* tetragonal BiOCl: revTPSS theoretical bandgap energy 2.65 eV; vs experiment: band gap = 3.2 eV (indirect)
* BiCdS₂Br in C2/m, (1 0 0)-oriented surface, t_film = 13.2 Å: MACE-MPA-0 (machine-learned potential) surface energy γ 0.25 J m-2
* InScN₂ in P3m1, neutral Sc-site vacancy (V(Sc)), 36-atom supercell at -2% (0001) epitaxial strain: r2SCAN maximum local spin moment 0.617 μ_B
* beta-Ga₂O₃, (1 1 0)-oriented surface, t_film = 9.0 Å: PBEsol (remark: doubtful: the cells may differ in a second way, such as a distortion that only some of them made, so their differences needn't come from the stated change) conduction band minimum below the vacuum level 5.11 eV; vs experiment: Ga2O3 (C2/m): electron affinity = 4 eV (approximate)
* PtLi in P6̄m2: MACE-MPA-0 (machine-learned potential) average volume per atom 14.4 A^3/atom; vs experiment: volume = 13.62 Å³/atom (diffraction)
* BiTlTe₂ in R3̄m, Cd-on-Tl substitution (Cd(Tl)), 1 out of 7: PBE lattice parameter along the a axis 4.599 angstrom, length of lattice vector c 23.48 angstrom, mean distance between the dopant and its 6 nearest neighbours 3.287 angstrom, per-atom volume change ΔV/V_0 -2.179 %
* AlIn₂P₂As in P3m1, (112̄0)-oriented surface, t_film = 4.1 Å: RPBE (remark: doubtful: it includes the strain energy of another functional's geometry) surface energy γ 0.37 J m-2
* vacancy-ordered double perovskite Cs2PtBr6 in Fm-3m, (110) surface, 15.0 Å film: LAK IP 6.74 eV
* NiPtFeMo in P4mm: PET-OMat-S (machine-learned potential) wavenumber of the lowest-lying optical phonon at the Brillouin zone centre (negative if imaginary) 105.8 cm-1
* Ge₅Si₃ in P3m1, neutral Ge antisite on the Si site (Ge(Si)) (site 3 of 3), Si-rich case, periodic cell with 32 atoms: MACE-MPA-0 (machine-learned potential) formation energy E_f -0.03 eV
* alpha-MoSi₂, (0 0 1)-oriented surface, t_film = 15.7 Å: PBEsol avg. NN distance r_NN 2.559 angstrom, film thickness measured between the outermost atomic centers 14.14 angstrom, shortest interatomic distance 2.503 angstrom
* TaSe₂, Bi-on-Se substitution (Bi(Se)) in a sheet, 1 out of 24: r2SCAN (remark: doubtful: it includes the strain energy of another functional's geometry) substitutional energy 2.00 eV